Simulation summary

In2AlGaSe6 (P1), at 4 GPa; DFT (PBEsol); mean atomic volume: 23.9 Å³/atom
intermetallic MnAu<sub>5</sub> (Cmmm); PET-OMat-S (machine-learned potential); mean atomic volume: 17.5 Å³/atom
ZrSSe (R-3m); rVV10; mean atomic volume: 24.9 Å³/atom
intermetallic SrCaPt<sub>2</sub>Ga (C2); HISS; mean atomic volume: 22.6 Å³/atom
MnCuSe2 (P-4m2); r2SCAN+rVV10; mean atomic volume: 21.1 Å³/atom
K4PdPtS4 (Cm); r2SCAN+D3(BJ)-ATM+SOC; mean atomic volume: 24.4 Å³/atom
Ga4AlAs2P3 (Imm2); PET-OMat-S (machine-learned potential); mean atomic volume: 21.9 Å³/atom
Pt5In (P-62m); DFT (r2SCAN); mean atomic volume: 16.0 Å³/atom
calcium zinc oxide CaZnO<sub>2</sub> (Cmcm); rigid-ion Morse (force field); mean atomic volume: 12.4 Å³/atom
intermetallic In<sub>2</sub>SnBi<sub>2</sub> (C2/m), +1% (100) biaxial strain; r2SCAN+SOC; mean atomic volume: 30.2 Å³/atom
ordered ZnS<sub>0.5</sub>Se<sub>0.5</sub> (P3m1), at 1 GPa; DFT (PBEsol); mean atomic volume: 20.5 Å³/atom
lutetium indium gallium nitride LuIn<sub>3</sub>GaN<sub>5</sub> (R3m); r2SCAN+rVV10; mean atomic volume: 14.8 Å³/atom
rubidium sodium gallium iodide Rb<sub>2</sub>NaGaI<sub>4</sub> (P2/m), at 2 GPa; DFT (r2SCAN); mean atomic volume: 38.0 Å³/atom
ordered Hg<sub>0.5</sub>Mg<sub>0.5</sub>S<sub>0.25</sub>Te<sub>0.5</sub>Se<sub>0.25</sub> (Amm2); PET-OMat-S (machine-learned potential); mean atomic volume: 31.0 Å³/atom
rubidium gold iodide Rb<sub>3</sub>AuI<sub>2</sub> (Immm); hybrid DFT (HSE06); mean atomic volume: 49.8 Å³/atom
Li2In2S3Se (C2); DFT (LDA); mean atomic volume: 22.4 Å³/atom
strontium platinum hydride Sr<sub>2</sub>PtH<sub>4</sub> (I4/mmm), +2% (001) biaxial strain; r2SCAN+D3(BJ); mean atomic volume: 14.7 Å³/atom
gold zinc tin telluride Au<sub>2</sub>ZnSnTe<sub>4</sub> (I-4); hybrid DFT (HSE06); mean atomic volume: 31.4 Å³/atom
calcium lanthanum gallium nitride Ca<sub>2</sub>LaGaN (P4/mmm); rev-vdW-DF2; mean atomic volume: 24.0 Å³/atom
yttrium vanadium sulfide YVS<sub>4</sub> (I4<sub>1</sub>/a); DFT (PBEsol); mean atomic volume: 20.9 Å³/atom
intermetallic Sc<sub>3</sub>CoIn<sub>2</sub> (P4/mmm); BEEF-vdW; mean atomic volume: 20.4 Å³/atom
intermetallic Zr<sub>4</sub>RuRh (P4/mmm); revTPSS; mean atomic volume: 18.8 Å³/atom
As1 I5 Sr4 (C2/m); DFT (PBEsol); mean atomic volume: 40.5 Å³/atom
MgNiTh2N4 (Pmm2); DFT (r2SCAN); mean atomic volume: 15.0 Å³/atom
calcium tin arsenide CaSnAs<sub>2</sub> (I-42d); DFT (r2SCAN); mean atomic volume: 29.8 Å³/atom
ruthenium phosphide Ru<sub>3</sub>P<sub>2</sub> (P-3m1); MS0; mean atomic volume: 13.6 Å³/atom
NaTl-type lithium aluminide, +2.25% (110) biaxial strain; SOGGA; mean atomic volume: 16.3 Å³/atom
bcc sulfur(VI) fluoride (Im-3m); HSE06+D3 (remark: doubtful: two programs disagree under rVV10); mean atomic volume: 13.8 Å³/atom; vs experiment: SF6 (C2/m): volume 12.64 Å³/atom (diffraction)
N4 Nb4 O3 S1 (P1); r2SCAN+D3(BJ)-ATM; mean atomic volume: 11.6 Å³/atom
ordered Hg<sub>0.4</sub>Zn<sub>0.6</sub>S<sub>0.2</sub>Te<sub>0.8</sub> (R3m); Stillinger-Weber (force field); mean atomic volume: 28.2 Å³/atom
barium zinc platinum oxide BaZnPt<sub>2</sub>O<sub>6</sub> (Amm2); DFT (r2SCAN); mean atomic volume: 12.8 Å³/atom
ordered Cd<sub>0.8</sub>Zn<sub>0.2</sub>Se<sub>0.2</sub>Te<sub>0.8</sub> (I-4m2), -0.75% (001) biaxial strain; DFT (PBEsol); mean atomic volume: 31.4 Å³/atom